Computed values

1. GaN3 [P-43m]: r2SCAN with independent particles and HSE06's gap, at 589 nm birefringence at 589 nm, if that lies below the direct gap 0.000, refractive index at 589 nm, if that lies below the direct gap 1.32
2. hexagonal GeSiBr [P6_3/mmc, No. 194], (0001) surface: DFT-r2SCAN surface energy 0.03 J/m²
3. tetragonal BeAl2GeAs4 [I-42m, No. 121]: DFT-r2SCAN density 4.22 g/cm³, energy above competing phases 25 meV/atom, cohesive energy 3.70 eV/atom
4. SnTe3O8 [Ia-3]: HSEsol volume 14.3 Å³ per atom [lab value: volume 14.42 Å³/atom (diffraction)]
5. Ag3TaTe4 [P-43m], temperature: 600, bands: hse06, carriers: electrons, doping: 19: strained cells' stresses (r2SCAN+rVV10) longitudinal modulus, as AMSET was given it 36 GPa
6. monoclinic SiO(SO3) [P2_1/c, No. 14]: DFT-r2SCAN volume 14.3 Å³ per atom
7. Ta3Ir4Al [P4/mmm]: DFT-r2SCAN bulk modulus 286 GPa
8. rhombohedral molybdenum oxide Mo2O3 [R-3c, No. 167], (01-12) surface: DFT-r2SCAN work function 3.94 eV